{"formula": "Mo3S4", "sg": "R-3", "xc": "r2SCAN+rVV10", "density [g/cm³]": 5.20, "energy above competing phases [meV/atom]": 65, "cohesive energy [eV/atom]": 5.11, "states at Fermi level [per eV per atom]": 0.55, "lab value": "density = 5.2 g/cm³ (X-ray density from lattice parameters)"}
{"formula": "Co2Sn3Te3", "sg": "R-3", "case": "(02-21) surface, no spin", "xc": "r2SCAN meta-GGA", "surface energy [J/m2]": 0.7}
{"formula": "BaHf2PbS4Se2", "sg": "Pmn21", "xc": "HSEsol", "static dielectric constant": 46}
{"formula": "B6Ba4Be2Cl2INaO18Zr2", "sg": "P42nm", "xc": "r2SCAN meta-GGA", "magnetic moment [μB/atom]": 0.0}
{"formula": "Bi4O13Si3Zn", "sg": "P63", "xc": "r2SCAN meta-GGA", "density [g/cm³]": 7.23, "energy above competing phases [meV/atom]": 61, "cohesive energy [eV/atom]": 5.00}
{"formula": "Cu2Li4S8TaV", "sg": "P-4m2", "xc": "r2SCAN meta-GGA", "magnetic moment [μB/atom]": 0.0}
{"formula": "Bi3LaNb2O11PbTe", "sg": "P21", "xc": "r2SCAN meta-GGA", "shear modulus [GPa]": 42, "Young's modulus [GPa]": 105}
{"formula": "MgAl3GeN5", "sg": "C2221", "xc": "r2SCAN meta-GGA", "shear modulus [GPa]": 114, "Young's modulus [GPa]": 286}
{"formula": "B3GdO6", "sg": "R-3c", "xc": "r2SCAN, with HSE06's ε∞", "highest vibration at Γ, with the longitudinal shift [cm⁻¹]": 1561}
{"formula": "O5V2", "sg": "P4/n", "case": "temperature: 300", "xc": "r2SCAN+U+rVV10", "lattice thermal conductivity along c at 300 K by the Boltzmann equation in r2SCAN+U [W/(m K)]": 2.25, "lab value": "O5V2 (Pmmn): thermal conductivity = 4.4 W/(m K) (298 K)"}
{"formula": "STe2", "sg": "C2", "xc": "HSE06 hybrid DFT", "calculated least direct gap [eV]": 1.73}
{"formula": "CmScRh2", "sg": "P4/mmm", "xc": "DFT (PBEsol)", "phonon-limited resistivity at 300 K along the best direction [μΩ cm]": 11.99, "size of the mean spin polarisation of a current that phonons alone scatter [%]": 0.00, "largest spin polarisation along any direction of a current that phonons alone scatter [%]": 0.00}
{"formula": "Ag5InMg2Nb2", "sg": "P4mm", "xc": "DFT (PBEsol)", "shear modulus [GPa]": 32, "Young's modulus [GPa]": 86}
{"formula": "BaCa2NSb", "sg": "P63/mmc", "xc": "r2SCAN meta-GGA", "volume [Å³/atom]": 26}
{"formula": "BiMgCdAlTe2", "sg": "P63mc", "xc": "G0W0 from r2SCAN, with spin-orbit coupling where it matters, at 300 K", "density-of-states mass of the holes by G0W0 [mₑ]": 0.33}
{"formula": "TiMoTeSeS2", "sg": "P-3m1", "case": "temperature: 300, bands: hse06, doping: 20", "xc": "Boltzmann transport at a constant relaxation time (r2SCAN's bands fitted to HSE06's, with spin-orbit coupling)", "Seebeck coefficient with 10²⁰ holes per cm³ at 300 K from the bands alone [μV/K]": 97, "conductivity mass with 10²⁰ holes per cm³ at 300 K [mₑ]": 1.56, "complexity factor with 10²⁰ holes per cm³ at 300 K": 0.4}
{"formula": "Fe4MnNb3Sb4", "sg": "P-43m", "case": "double counting: fixed, bands: r2scan, kelvin: 600", "xc": "r2SCAN+DMFT at 600 K with a fixed double counting", "resistivity's change with a tenth of the assumed scattering rate [%]": 27, "paramagnet's electronic thermal conductivity at 600 K by DMFT [W/(m K)]": 2.1}
{"formula": "HfPbSe3", "sg": "Pnma", "case": "temperature: 300", "xc": "r2SCAN+rVV10", "lattice thermal conductivity along c at 300 K by the Boltzmann equation in r2SCAN [W/(m K)]": 0.50}
{"formula": "Ag2BeO4Si", "sg": "P1", "xc": "r2SCAN meta-GGA", "bulk modulus [GPa]": 138}
{"formula": "CoKO2", "sg": "P4/nmm", "case": "temperature: 300", "xc": "Boltzmann equation in the hybrid HSE06", "mean width of the phonons, as a share of their frequency, at 300 K by the Boltzmann equation in HSE06 [%]": 2.00, "share of the lattice thermal conductivity that is tunnelling between modes at 300 K by the Boltzmann equation in HSE06 [%]": 3.00}
{"formula": "ScAl3O6", "sg": "Cm", "case": "(40-1) surface", "xc": "r2SCAN meta-GGA", "surface energy [J/m2]": 1.2}
{"formula": "Al2MgO4", "sg": "Imma", "case": "temperature: 300, grain: 20", "xc": "r2SCAN meta-GGA", "lattice thermal conductivity in its best direction at 300 K by the Boltzmann equation in r2SCAN [W/(m K)]": 47.91, "mean lattice thermal conductivity with one isotope of each element at 300 K by the Boltzmann equation in r2SCAN [W/(m K)]": 48.17, "share of the heat-carrying phonons' scattering that is by four-phonon collisions at 300 K by the Boltzmann equation in r2SCAN [%]": 3.0, "free path beyond which half of the heat is carried at 300 K by the Boltzmann equation in r2SCAN [nm]": 104.4, "lattice thermal conductivity along a at 300 K by the Boltzmann equation in r2SCAN [W/(m K)]": 46.27, "lattice thermal conductivity along b at 300 K by the Boltzmann equation in r2SCAN [W/(m K)]": 47.78, "lab value": "Al2MgO4 (spinel, Fd-3m): thermal conductivity = 14.6 W/(m K) (298 K)"}
{"formula": "MgPbS2", "sg": "R-3m", "xc": "r2SCAN meta-GGA", "calculated least direct gap [eV]": 1.91, "calculated band gap with spin-orbit coupling [eV]": 0.90}
{"formula": "O3PbTi", "sg": "R-3", "xc": "r2SCANh", "volume [Å³/atom]": 17, "lab value": "O3PbTi (P4mm): volume = 12.63 Å³/atom (diffraction)"}